Computed values

DFT-HSE06 run on ordered Sc0.25Ga0.25Al0.5N (space group Cmmm), uniaxial [100] strain of -1.5% (remark: without LO-TO splitting) finished: top zone-centre optical mode = 780 cm-1
DFT-PBEsol run on NaDyS2 (space group R-3m), -2% biaxial strain in the (11-20) plane finished: near-Fermi-level density of states (DOS, window half-width ≈ 0.2 eV) = 1.468 states/eV per atom, mean Fermi speed = 0.464 10⁵ m/s, electron spin polarization in an energy window around E_F = -100 %, maximum local spin moment = 4.820 Bohr magnetons, strain energy = 5.603 meV/atom, direction-averaged in-plane stress σ_ip (positive for tension) = -2.116 GPa
DD-RSH-CAM run on scheelite-type scandium orthovanadate (space group I41/a) finished: calculated energy band gap = 5.09 eV [observed: ScVO4 (I41/amd): optical gap = 3.49 eV (77 K, lowest band of the luminescence excitation spectrum)]
SevenNet-l3i5 (machine-learned potential) run on Ir3Ti2Sr (space group P4/mmm), in the unit cell of LaTi2Ir3 finished: wavenumber of the lowest-lying optical phonon at the Brillouin zone centre (negative if imaginary) = 45.09 cm-1
DFT (LDA) run on Ti3VSi4 (space group Pmmm) finished: formation enthalpy = -0.55 eV per atom
optPBE-vdW run on Pb2ZnBeSbPAs2 (space group P1) finished: near-Fermi-level density of states (DOS, window half-width ≈ 0.4 eV) = 0.187 states/eV per atom, E_mix (ref. BeZnPb2P2As2 and BeZnPb2Sb2As2, both P1) = 9.374 meV/atom
DFT-r2SCAN run on ordered Mg0.8Zn0.2O (space group I4/mmm), pressurized to 9 GPa finished: volume change = -4.551 %
EAM (force field) run on AlMo5 (space group Cmmm) finished: arithmetic mean of the Voigt and Reuss shear moduli = 90.99 GPa, E_VRH = 236.7 GPa, Poisson's ratio (Voigt–Reuss–Hill average) = 0.301, longitudinal wave velocity of the polycrystalline aggregate = 6.019 km s⁻¹, transverse acoustic velocity v_T in polycrystalline form = 3.214 km s⁻¹, Debye temperature Θ_D from the average sound velocity = 424.9 K
r2SCAN+rVV10 run on ordered Mg0.25Hg0.125Zn0.625Se (space group P3m1) finished: formation enthalpy = -0.88 eV per atom
PET-MAD-S 1.6 (machine-learned potential) run on Zn3Sc4Si (space group R-3m) finished: arithmetic mean of the Voigt and Reuss shear moduli = 42.58 GPa, E_VRH = 108.3 GPa, elastic constant C11 = 149.5 GPa, elastic constant C12 = 55.47 GPa, elastic constant C13 = 35.41 GPa, elastic constant C33 = 159.8 GPa
DFT-PBEsol run on NiMoTi2 (space group Cmmm) (remark: doubtful: it relaxed to a cell whose proportions differ from the given one's by over 8%) finished: near-Fermi-level density of states (DOS, window half-width ≈ 0.4 eV) = 0.920 states/eV per atom, maximum zone-centre phonon frequency ω_max of the modelled cell = 310.8 cm-1
DFT-r2SCAN run on Al4Ga3P7 (space group I-4m2) (remark: without LO-TO splitting) finished: top zone-centre optical mode = 491 cm-1
r2SCAN-L run on Sc2AgSn (space group Fm-3m) finished: V/N = 21.1 Å³ per atom
DFT-HSE06 run on ordered MgSn0.5Si0.5O3 (space group R3) (remark: doubtful: it includes the strain energy of another functional's geometry) finished: E_mix (ref. MgSiO3 and MgSnO3, both R-3) = 37.06 meV/atom
DFT (LDA) run on ordered AgGa0.5In0.5S2 (space group I-4) finished: formation enthalpy = -0.54 eV per atom
HSE12s run on RhMn2B2 (space group Cmmm), [010], [001] shear strain component = +1.5% finished: net magnetization = 1.72 μB/atom
DFT-PBEsol run on LuTaO4 (space group I41/a) finished: wavenumber of the lowest-lying optical phonon at the Brillouin zone centre (negative if imaginary) = 75.28 cm-1, mean high-frequency relative permittivity = 4.797, mean long-wavelength refractive index = 2.190, extraordinary minus ordinary refractive index = -0.059 [observed: LuTaO4 (M'-type fergusonite, P2/a, P2/c): electronic permittivity = 4.18 (ceramic, 300 K, infrared reflectivity fit)]
DFT (LDA) run on ordered AgInS0.5Te1.5 (space group C2), pressurized to 1.5 GPa finished: V/N = 28.7 Å³ per atom
rVV10 run on ordered TaMoS3.5Se0.5 (space group P3m1) finished: V/N = 19.7 Å³ per atom
HSEsol run on SnSiTe3 (space group P-31m) finished: calculated energy band gap = 0.00 eV
GFN1-xTB (tight binding) run on In6NP4As (space group R3), +2% biaxial strain in the (0001) plane (remark: without LO-TO splitting) finished: top zone-centre optical mode = 372 cm-1
DFT-PBEsol run on stannite CdCu2SiTe4 (space group I-42m) finished: V/N = 27.3 Å³ per atom
N12 run on MgSiF6 (magnesium fluosilicate) (space group Fm-3m) finished: V/N = 12.0 Å³ per atom
r2SCAN+D3(BJ) run on PCl2Br (space group P1), in the unit cell of AsCl2Br finished: calculated direct gap E_g,dir = 2.943 eV